Simulation summary

Crystal & Symmetry & Case & Functional & Remark & Cell volume per atom [Å^3/atom] & experiment \\
\hline
W$_{2}$IrAg & Pmm2, orthorhombic & under 3 GPa & MACE-MPA-0 (machine-learned potential) & - & 15.4 & - \\
Li2MnF5 & C2/c & -1% uniaxial strain along [010] & CHGNet 0.3.0 (machine-learned potential) & not the ground state & 11.1 & unstrained Li2MnF5 (C2/c): volume 10.62 Å³/atom (diffraction) \\
marcasite FeS$_{2}$ & Pnnm, orthorhombic & uniaxial [001] strain of +1.6% & PET-MAD-S 1.6+D3(BJ) (machine-learned potential) & - & 13.4 & unstrained FeS2 (Pnnm): volume 13.61 Å³/atom (diffraction) \\
AlV$_{2}$O$_{4}$ & Fd-3m, cubic & starting from the Fd-3m phase & PBEsol & doubtful & 9.6 & volume 9.82 Å³/atom (diffraction) \\
Co$_{4}$GaGe$_{3}$ & R3, rhombohedral & biaxially strained by -1% in the (11-20) plane & PBEsol & - & 11.9 & - \\
SnGe$_{2}$SiO$_{8}$ & Cmmm, orthorhombic & - & PBEsol & - & 9.7 & - \\
Fe & Fm-3m, cubic & biaxially strained by +1.6% in the (001) plane & EAM (force field) & - & 11.8 & unstrained Fe (Im-3m): volume 11.78 Å³/atom (diffraction) \\
Sr$_{2}$SnTiO$_{6}$ & P4/mmm, tetragonal & - & PBE & - & 13.0 & - \\
Mg4TeSe3 & P-43m & - & PBEsol & - & 27.8 & - \\
TiPtSe$_{4}$ & P2/m, monoclinic & - & LDA & - & 20.5 & - \\
W3MoS7Se & P3m1 & +2% biaxial strain in the (0001) plane & optB88-vdW & - & 19.4 & - \\
Mg$_{2}$TiGeO$_{6}$ & R3, rhombohedral & - & PBEsol & - & 10.0 & - \\
LiBeAs & P63/mmc & - & revPBE & - & 16.2 & LiBeAs (P4/nmm): volume 14.57 Å³/atom (diffraction) \\
ordered In$_{0.2}$Ga$_{0.8}$As & Imm2, orthorhombic & - & LDA & - & 23.2 & - \\
TaMoS$_{3}$Te & P3m1, trigonal & - & r2SCAN+D3(BJ)-ATM & - & 20.5 & - \\
cubic LaAlO$_{3}$ & Pm-3m, cubic & - & WC & - & 10.8 & volume 11.08 Å³/atom (diffraction) \\